Relaxed structures from a DFT study of InGaZnO4 (R3m) with Re on 11.1% of the Ga sites (1.4×10²¹ cm⁻³); crystal with Ga and Zn in separate layers, periodic array of neutral dopants, at the undoped r2SCAN lattice

They can include metastable forms, forms that only their symmetry keeps from distorting, and reference structures, such as a clean host or a free molecule. Many lattices were held, and may come from another functional.

A doped cell (8 Ga, 9 In, 36 O, 1 Re and 9 Zn atoms, net moment 4 μB), relaxed in r2SCAN on the undoped crystal's lattice:
63
Lattice="-4.966 8.6013 0 9.932 0 0 4.966 -0.9557 -8.5883" pbc="T T T"
Zn 6.616 1.903 -8.586
Zn 9.903 7.637 -8.557
O 11.599 0.999 -8.057
O 9.972 3.817 -8.056
O 8.182 6.644 -8.113
O 1.645 6.688 -8.051
O 4.954 0.958 -8.044
O 8.286 0.963 -8.031
O 3.329 3.835 -8.047
O 6.62 3.822 -8.034
O 4.959 6.701 -8.032
Ga 4.965 0.945 -6.067
Ga 8.275 0.958 -6.062
Ga 11.593 1.057 -6.057
O 3.326 1.939 -6.082
O 6.614 1.907 -6.079
O 9.931 1.917 -6.074
Ga 3.329 3.838 -6.065
Ga 6.613 3.815 -6.066
Ga 10.019 3.788 -6.059
O 8.363 4.589 -6.086
O 1.685 4.79 -6.084
O 4.958 4.782 -6.075
Re 8.034 6.56 -6.084
Ga 1.643 6.704 -6.066
Ga 4.946 6.697 -6.06
O 3.297 7.649 -6.082
O 0.024 7.663 -6.11
O 6.489 7.825 -6.081
O 1.662 0.985 -4.079
O 4.948 0.952 -4.113
O 8.284 0.961 -4.113
O 0.029 3.824 -4.087
O 3.311 3.826 -4.108
O 6.628 3.829 -4.116
O -1.727 6.66 -4.07
O 1.642 6.691 -4.108
O 4.964 6.706 -4.106
In 6.615 1.913 -3.066
In 4.97 4.783 -3.061
In -0.013 7.647 -3.058
In 3.31 1.921 -3.026
In 9.937 1.917 -3.02
In 1.658 4.78 -3.034
In 8.279 4.757 -2.999
In 3.298 7.651 -3.043
In 6.589 7.667 -2.984
O 3.312 -0.005 -1.976
O 6.604 0.012 -2.006
O 9.9 0.006 -1.951
O 1.662 2.877 -1.957
O 4.97 2.87 -1.996
O 8.27 2.856 -1.985
O 3.316 5.733 -2
O 6.611 5.73 -1.981
O -0.004 5.75 -1.982
Zn 6.553 0.064 -0.057
Zn 3.331 5.655 -0.051
Zn 3.298 0.005 -0.004
Zn -1.645 2.886 -0.019
Zn 4.969 2.873 -0.034
Zn -3.29 5.739 -0.02
Zn 0.015 5.752 -0.012

A doped cell (8 Ga, 9 In, 36 O, 1 Re and 9 Zn atoms, net moment 3.9 μB), relaxed in r2SCAN on the undoped crystal's lattice:
63
Lattice="-4.966 8.6013 0 9.932 0 0 4.966 -0.9557 -8.5883" pbc="T T T"
O 4.951 0.972 -8.053
O 11.602 0.972 -8.053
O 8.277 6.621 -8.117
O 8.277 0.957 -8.031
O 3.311 3.837 -8.043
O 6.598 3.811 -8.044
O 9.955 3.811 -8.044
O 1.649 6.693 -8.037
O 4.972 6.693 -8.037
Ga 8.277 0.948 -6.061
Ga 4.957 0.991 -6.061
Ga 11.596 0.991 -6.061
O 3.311 1.938 -6.083
O 6.614 1.894 -6.078
O 9.94 1.894 -6.078
Ga 3.311 3.842 -6.065
Ga 6.562 3.777 -6.061
Ga 9.992 3.777 -6.061
O 8.277 4.519 -6.077
O 1.666 4.788 -6.078
O 4.955 4.788 -6.078
Re 8.277 6.504 -6.085
Ga 1.647 6.705 -6.063
Ga 4.975 6.705 -6.063
O 3.311 7.64 -6.081
O 0.05 7.736 -6.098
O 6.572 7.736 -6.098
O 1.67 0.96 -4.095
O 4.951 0.96 -4.095
O 8.277 0.957 -4.112
O 0.017 3.816 -4.1
O 3.311 3.823 -4.111
O 6.605 3.816 -4.1
O -1.655 6.64 -4.068
O 1.644 6.697 -4.111
O 4.977 6.697 -4.111
In 3.311 1.915 -3.026
In 6.614 1.906 -3.04
In 9.939 1.906 -3.04
In 8.277 4.744 -2.996
In 1.654 4.777 -3.05
In 4.967 4.777 -3.05
In 0.008 7.649 -3.02
In 3.311 7.646 -3.047
In 6.614 7.649 -3.02
O 3.311 -0.013 -1.974
O 6.629 0 -1.979
O 9.924 0 -1.979
O 8.277 2.848 -1.982
O 1.658 2.868 -1.977
O 4.963 2.868 -1.977
O 0.004 5.733 -1.98
O 3.311 5.727 -2.006
O 6.618 5.733 -1.98
Zn 3.311 5.634 -0.06
Zn 0.012 0.02 -0.014
Zn 6.609 0.02 -0.014
Zn -1.655 2.887 -0.016
Zn 1.649 2.856 -0.015
Zn 4.972 2.856 -0.015
Zn 0 5.744 -0.015
Zn 6.622 5.744 -0.015
Zn -1.655 8.6 -0.001

A doped cell (8 Ga, 9 In, 36 O, 1 Re and 9 Zn atoms, net moment 4 μB), relaxed in r2SCAN on the undoped crystal's lattice:
63
Lattice="-4.966 8.6013 0 9.932 0 0 4.966 -0.9557 -8.5883" pbc="T T T"
Zn 8.275 4.799 -8.56
O 1.679 6.657 -8.061
O 4.939 6.657 -8.062
O 8.275 6.791 -8.118
O 4.971 0.965 -8.034
O 8.275 0.956 -8.031
O 11.58 0.965 -8.033
O 3.309 3.802 -8.046
O 6.611 3.833 -8.05
O 9.939 3.833 -8.048
Ga 4.973 0.976 -6.063
Ga 8.276 0.964 -6.063
Ga 11.578 0.976 -6.063
O 3.309 1.922 -6.078
O 6.624 1.925 -6.078
O 9.927 1.925 -6.078
Ga 3.309 3.803 -6.062
Ga 6.631 3.832 -6.068
Ga 9.92 3.831 -6.068
O 8.275 4.748 -6.114
O 1.666 4.752 -6.081
O 4.952 4.752 -6.082
Ga 1.733 6.634 -6.059
Ga 4.884 6.634 -6.06
Re 8.274 6.965 -6.09
O 3.308 7.649 -6.087
O 0.213 7.673 -6.083
O 6.404 7.674 -6.083
O 8.275 0.95 -4.116
O 1.654 0.959 -4.113
O 4.965 0.958 -4.113
O 0 3.841 -4.109
O 3.309 3.826 -4.096
O 6.617 3.842 -4.11
O 1.676 6.666 -4.087
O 4.943 6.667 -4.088
O -1.657 6.767 -4.08
In 6.623 1.926 -3.061
In 9.928 1.926 -3.061
In 8.275 4.783 -3.055
In 3.309 1.914 -3.045
In 1.66 4.778 -3.016
In 4.958 4.779 -3.017
In 3.31 7.642 -3.025
In 0.021 7.661 -3.012
In 6.599 7.662 -3.013
O 3.311 0.017 -1.982
O 6.622 0.022 -1.991
O 9.929 0.022 -1.992
O 1.65 2.863 -1.979
O 4.969 2.863 -1.978
O 8.275 2.868 -1.992
O -0.016 5.739 -1.996
O 6.634 5.739 -1.995
O 3.309 5.74 -1.943
Zn 0.079 0.032 -0.042
Zn 3.309 0.004 -0.02
Zn 6.539 0.032 -0.042
Zn 1.661 2.88 -0.01
Zn 4.958 2.881 -0.01
Zn 8.275 2.851 -0.023
Zn -0.016 5.712 -0.03
Zn 6.634 5.711 -0.029

A doped cell at another concentration (3 Ga, 4 In, 16 O, 1 Re and 4 Zn atoms, net moment 3.9 μB), relaxed in r2SCAN on the undoped crystal's lattice:
28
Lattice="-3.3106 5.7342 0 6.6213 0 0 0 -3.8228 -8.5883" pbc="T T T"
O 3.331 -1.886 -8.058
O -1.667 0.926 -8.058
O 1.588 0.995 -8.125
O 0.017 -1.921 -8.039
Ga 0.037 -1.933 -6.063
Ga 3.342 -1.861 -6.055
O 1.699 -1.017 -6.09
O 4.998 -0.974 -6.083
Ga -1.683 0.903 -6.055
Re 1.479 1.057 -6.091
O 3.385 1.904 -6.09
O -0.228 2.043 -6.081
O 4.955 0.936 -4.085
O 1.594 0.991 -4.075
O 0.012 3.842 -4.085
O 3.31 3.823 -4.111
In 1.641 -0.956 -3.043
In 4.96 -0.952 -3.021
In -0.035 1.932 -2.993
In 3.304 1.924 -3.043
O -0.007 -0.001 -1.974
O 3.273 0.022 -2.006
O -1.674 2.878 -1.978
O 1.653 2.873 -1.974
Zn 3.216 0.055 -0.063
Zn 0.012 -0.003 -0.014
Zn -1.631 2.853 -0.016
Zn 1.664 2.858 -0.014

A doped cell at another concentration (3 Ga, 4 In, 16 O, 1 Re and 4 Zn atoms), relaxed in r2SCAN on the undoped crystal's lattice:
28
Lattice="-3.3106 5.7342 0 6.6213 0 0 0 -3.8228 -8.5883" pbc="T T T"
Zn 0.032 1.908 -8.573
Zn 3.279 1.908 -8.573
O -0.02 -1.909 -8.058
O 3.331 -1.909 -8.058
O 1.655 0.847 -8.077
O -1.655 1.014 -8.017
Ga -0.15 -1.956 -6.056
Ga 3.461 -1.956 -6.056
O 4.966 -0.884 -6.091
Re 1.655 0.464 -6.073
Ga -1.655 1.025 -6.074
O 0.14 1.931 -6.099
O 3.17 1.931 -6.099
O 1.655 -1.34 -6.042
O 1.655 0.878 -4.098
O 4.966 0.994 -4.147
O 0.012 3.828 -4.085
O 3.299 3.828 -4.085
In -0.004 1.899 -3.069
In 3.315 1.899 -3.069
In 4.966 -0.95 -3.042
In 1.655 -0.994 -2.941
O -0.017 -0.001 -1.966
O 3.327 -0.001 -1.966
O -1.655 2.837 -1.967
O 1.655 2.831 -2.033
Zn 1.655 2.741 -0.115
Zn -1.655 2.909 0

A doped cell at another concentration (Ga3In4ReZn4O16, net moment 3.9 μB), relaxed in r2SCAN on the undoped crystal's lattice:
{"group": "R3m", "cell": {"a": 6.621, "c": 25.765}, "sites": [["Ga", "9b", 0.0032, 0.5016, 0.0683], ["In", "3a", 0, 0, 0.2837], ["In", "9b", 0.0025, 0.5012, 0.284], ["O", "3a", 0, 0, 0.1487], ["O", "3a", 0, 0, 0.4026], ["O", "3a", 0, 0, 0.5767], ["O", "3a", 0, 0, 0.9912], ["O", "9b", 0.0021, 0.501, 0.5768], ["O", "9b", 0.0029, 0.5014, 0.1456], ["O", "9b", 0.0029, 0.5015, 0.992], ["O", "9b", 0.024, 0.512, 0.4026], ["Re", "3a", 0, 0, 0.0696], ["Zn", "3a", 0, 0, 0.5006], ["Zn", "9b", 0.0077, 0.5038, 0.501]]}

A doped cell at another concentration (3 Ga, 4 In, 16 O, 1 Re and 4 Zn atoms, net moment 4 μB), relaxed in r2SCAN on the undoped crystal's lattice:
28
Lattice="-3.3106 5.7342 0 6.6213 0 0 0 -3.8228 -8.5883" pbc="T T T"
Zn 3.267 1.888 -8.565
O 3.355 -1.881 -8.071
O 1.554 0.903 -8.123
O -0.002 -1.926 -8.048
O -1.671 0.964 -8.049
Ga 0.004 -1.939 -6.064
Ga 3.399 -1.857 -6.05
O 1.724 -1.138 -6.087
O 5.002 -0.933 -6.086
Re 1.412 0.82 -6.092
Ga -1.68 0.977 -6.064
O 3.319 1.919 -6.094
O -0.127 2.067 -6.087
O 1.57 0.911 -4.079
O 4.958 0.954 -4.106
O 0.025 3.841 -4.072
O 3.302 3.823 -4.106
In 3.294 1.907 -3.081
In 1.639 -0.98 -3.003
In 4.961 -0.954 -3.023
In -0.035 1.916 -3.002
O -0.028 -0.012 -1.951
O 3.283 0.022 -2.004
O 1.656 2.84 -2.004
O -1.678 2.858 -1.981
Zn 3.239 0.059 -0.058
Zn 1.667 2.784 -0.057
Zn -1.624 2.887 -0.018
